DFT results

Q: What does DFT-r2SCAN give for 8H-SiC in P63mc?
A: The harmonic average of the effective mass of holes over crystal directions is 0.604 m₀.
When SiC (6H, P63mc) is measured, the hole mass is 1 m_e.

Q: What does DFT-PBEsol give for TiNbO4 in Pca21?
A: The magnetization M is 0.11 μB/atom.

Q: What does rev-vdW-DF2 give for HfSe2 in P-3m1 (on the lattice of HfS2)?
A: The C33 is 128.6 GPa and the C44 is 36.73 GPa.

Task: estimate the DFT-PBEsol result for monoclinic SiO2 (silicon(IV) oxide) in Cc (remark: doubtful).
Answer: harmonic average of the effective mass of holes over crystal directions 2.503 m₀

Q: What does DFT (LDA) give for tetragonal GaO2SSr in P4/mmm?
A: The volume is 14.6 Å^3/atom.

Q: What does r2SCAN+rVV10 give for monoclinic PtS2Se2Ta in C2/m?
A: The average nearest-neighbor distance at the 6-coordinate Ta site is 2.541 Å.

Q: What does DFT-PBEsol give for orthorhombic ordered In0.625Ga0.375 in Pmmm (+2.25% [001]/[010] shear strain)?
A: The average nearest-neighbor distance is 3.087 Å, the shortest Ga nearest-neighbour distance is 3.059 Å and the longest center-to-vertex distance in the Ga coordination polyhedron is 3.462 Å.

Q: What does DFT-PBE give for monoclinic HfO7TiY2 in Cm (under 2.5 GPa) (remark: doubtful)?
A: The harmonic average of the effective mass of holes over crystal directions is 3.470 m₀.

Task: estimate the DFT (LDA) result for orthorhombic Ga2S3 (digallium trisulfide) in Imm2 (under 6 GPa) (remark: without LO-TO splitting).
Answer: top zone-centre optical mode 418 cm^-1
As measured, Ga2S3 (Cc) at ambient pressure has a highest zone-centre phonon of 411 cm⁻¹ (powder, infrared spectroscopy).

Q: What does PBE0@PBE give for a sheet of GeP?
A: The calculated lowest direct bandgap is 3.130 eV.

Task: estimate the SevenNet-l3i5 (machine-learned potential) result for tetragonal CdCu2Se4Zr in I-42m (remark: without LO-TO splitting).
Answer: top zone-centre optical mode 222 cm^-1

Q: What does DFT-PBEsol give for a nanosheet of SbCl3 (antimonous chloride)?
A: The CBM depth below vacuum is 4.32 eV.

Task: estimate the optB88-vdW result for trigonal ordered MoS1.75Se0.25 in P3m1 (-0.5% equibiaxial strain in (0001)).
Answer: harmonic average of the effective mass of holes over crystal directions 0.998 m₀

Q: What does DFT-PBE give for tetragonal K2PtBr4 (potassium bromoplatinite) in P4/mmm (+1.6% equibiaxial strain in (001))?
A: The out-of-plane strain ε⊥ for the (001) orientation is -0.844 %.

Task: estimate the optB88-vdW result for monoclinic Al2GaLuO6 in C2/m (remark: doubtful).
Answer: harmonic average of the effective mass of holes over crystal directions 2.027 m₀

Task: estimate the LAK result for IrAgCuIn in Pmmm.
Answer: DOS within ~0.2 eV of EF 0.257 states/eV per atom and ⟨vF⟩ 7.409 10⁵ m/s

Task: estimate the r2SCAN+D3(BJ) result for tetragonal BiOBr in P4/nmm (+1.5% uniaxial strain along [100], other dimensions held).
Answer: lowest zone-centre optic mode frequency (negative when imaginary) 52.07 cm^-1

Task: estimate the PET-OMAD-S (machine-learned potential) result for C15 LaNi2 in Fd-3m (-4.5% biaxial strain in the (001) plane, other dimensions held) (remark: without LO-TO splitting).
Answer: top zone-centre optical mode 296 cm^-1

Q: What does MACE-MPA-0 (machine-learned potential) give for rhombohedral ordered In1.5Al0.5O3 in R3 (-2.4% equibiaxial strain in (0001)) (remark: without LO-TO splitting)?
A: The top zone-centre optical mode is 640 cm^-1.

Q: What does DFT (LDA) give for orthorhombic Cd3Se3SnTe in Pmmm?
A: The DOS within ~0.2 eV of EF is 0.208 states/eV per atom.

Task: estimate the PET-OMAD-S (machine-learned potential) result for WC-type niobium(III) nitride in P-6m2 (remark: without LO-TO splitting).
Answer: top zone-centre optical mode 540 cm^-1

Task: estimate the PET-OMat-S (machine-learned potential) result for monoclinic Al7Cu in C2/m (-3.6% biaxial strain parallel to (001), zero out-of-plane strain).
Answer: elastic strain energy 25.57 meV atom⁻¹ and mean in-plane stress σ∥ (positive = tensile) -8.084 GPa

Q: What does DFT-PBE give for hexagonal ordered Hf0.5Zr0.5N in P-6m2 (remark: doubtful)?
A: The DOS(EF) is 0.287 states/eV per atom and the ⟨vF⟩ is 4.609 10⁵ m/s.

Task: estimate the SevenNet-l3i5 (machine-learned potential) result for tetragonal Au2CaSi2 in I4/mmm (using the CaNi2Si2 cell parameters) (remark: without LO-TO splitting).
Answer: top zone-centre optical mode 610 cm^-1